indium aluminum antimonide (In4Al3Sb7) (R3m), biaxially strained by +3% in the (0001) plane by DFT (r2SCAN) => average volume per atom 34.2 Å³/atom
Zr-Cu-Zn-Ga compound Zr4CuZnGa2 (R-3m) by DFT (r2SCAN) => density 7.184 g cm⁻³, nearest-neighbor distance averaged over all atoms 2.854 Å, cell length a 4.694 Å, lattice constant c 23.02 Å, average distance from the Zr site to its first coordination shell 2.995 Å
Fe6BSi2 (P-62m), +3% biaxial strain in the (0001) plane, other dimensions held by hybrid DFT (HSE06) => magnetization M 1.69 μB/atom
manganese tungsten oxide (Mn3WO6) (R-3), -1.5% [11-20] uniaxial strain by LDA+U+SOC (remark: not the ground state) => largest atomic spin magnetic moment 4.555 μB, maximum absolute local orbital moment 0.019 μB; vs measured: unstrained Mn3WO6 (Ni3TeO6-type, R3): ordered moment 4.4 μB (for Mn, 5 K, neutron powder diffraction)
Na2InNiF8 (P2/m), on the lattice of Ag2InNiF8 by r2SCAN+rVV10 => largest atomic spin magnetic moment 0.923 μB
Ru5NiSi6 (C2/m), -1% uniaxial strain along [010] by DFT (r2SCAN) => density of states N(E) averaged over approximately EF ± 0.4 eV 0.415 states/eV per atom, elastic strain energy 0.838 meV per atom, uniaxial stress (tension positive) -2.042 GPa
CuAl8 (I4/mmm) by DFT (r2SCAN) => average volume per atom 15.4 Å³/atom
V3Te2Se2 (C2/m), spins ferromagnetic by hybrid DFT (HSE06) => computed bandgap energy 0.00 eV
zinc chloride (ZnCl2) (R-3m) by optB88-vdW => average volume per atom 21.8 Å³/atom; vs measured: ZnCl2 (P21/c): volume 25.10 Å³/atom (diffraction)
Fe-Zn-Cd compound Fe3ZnCd2 (P4/mmm) by DFT-PBEsol (remark: doubtful) => lattice constant c 11.55 Å
HBr phase III (Cmc21), +1.2% biaxial strain in the (001) plane by rev-vdW-DF2 => average electron effective mass 0.37 mₑ
Ru-In compound RuIn3 (P42/mnm), -0.8% [100] uniaxial strain by hybrid DFT (HSE06) => computed minimum vertical band gap 1.128 eV, elastic strain energy 0.699 meV per atom, uniaxial stress (tension positive) -1.067 GPa
yttrium silicide (YSi2) (I41/amd), keeping the USi2 lattice by LAK => density of states N(E) averaged over approximately EF ± 0.2 eV 0.390 states/eV per atom
ReTa2S2Se4 (P3m1) by rev-vdW-DF2 => density of states N(E) averaged over approximately EF ± 0.2 eV 0.740 states/eV per atom
cadmium zinc selenide (Cd5Zn2Se7) (R3m) by SevenNet-0 (machine-learned potential) => average volume per atom 28.1 Å³/atom
C6H3F3 (C2/c), 1 GPa by HSE06+D3 (remark: doubtful) => directional harmonic mean hole mass ⟨1/mh*⟩⁻¹ 3.932 mₑ
Zn7Se6Te (R3m) by MACE-MPA-0 (machine-learned potential) => formation enthalpy -0.68 eV/atom
Pt2S2SeTe (P21/m), 2 GPa by rMS-RPBEl => computed bandgap energy 0.00 eV
magnesium vanadium selenide (MgVSe2) (C2/m) by PBEsol+SOC => magnetization M 0.00 μB/atom
PtAg2I3Br (Amm2), keeping the K2PtI3Br lattice by PET-OMat-S (machine-learned potential) => lowest optical-branch frequency at the BZ center (negative for an imaginary mode) -44.95 cm^-1
cadmium aluminum phosphide (Cd3Al2P4) (C2/c) by PET-OMat-S (machine-learned potential) => average volume per atom 22.6 Å³/atom
InZnPTe (R3m) by N12 (remark: doubtful) => static relative permittivity 12.7
HoSb2O4I (P4/mmm) by DFT-PBEsol => largest atomic spin magnetic moment 3.814 μB
scandium copper oxide (Sc3CuO) (Cmcm), +2% [100] uniaxial strain by DFT-PBEsol => average volume per atom 15.8 Å³/atom
Hf-Zr-Pt-Bi compound HfZr2Pt4Bi4 (Fmm2) by DFT-PBEsol => average volume per atom 24.1 Å³/atom
Ti-Ru-Co-Ni compound Ti4RuCo4Ni (P4/mmm), biaxially strained by -0.75% in the (001) plane by PET-OMat-S (machine-learned potential) => average volume per atom 12.9 Å³/atom
xenotime ErPO4 by DFT-PBEsol => cell length a 6.880 Å, lattice constant c 5.978 Å, density 6.156 g cm⁻³, nearest-neighbor distance averaged over all atoms 1.673 Å; vs measured: a = 6.851, c = 5.997 Å (diffraction)
silver lead sulfide (Ag2PbS3) (Cmc21) by PET-OMat-S (machine-learned potential) => G_VRH 10.34 GPa, Young's modulus (Voigt–Reuss–Hill average) 28.87 GPa, Poisson's ratio (Hill) 0.396, longitudinal wave velocity of the polycrystalline aggregate 3.297 km s⁻¹, transverse elastic wave velocity in the polycrystal 1.368 km s⁻¹, Debye temperature from elastic wave velocities 155.6 K
Lu-Zr-Ag compound Lu4ZrAg5 (P4/mmm) by r2SCAN+SOC => average volume per atom 21.6 Å³/atom
indium sulfide (InS) (F-43m), 1.5 GPa by RPA@r2SCAN => enthalpy relative to the I4/mmm phase 472.0 meV per atom
zirconium ruthenium silicide (ZrRuSi) (P-62m) by DFT (r2SCAN) => cell length a 6.679 Å, lattice constant c 3.696 Å, density 7.689 g cm⁻³, nearest-neighbor distance averaged over all atoms 2.578 Å, shortest distance between ruthenium and a neighbouring atom 2.463 Å; vs measured: a = 6.684, c = 3.672 Å (Fe2P type, 298 K)
rubidium sodium barium phosphide (RbNaBa2P2) (P-4m2) by PET-OMat-S (machine-learned potential) => bulk modulus 26 GPa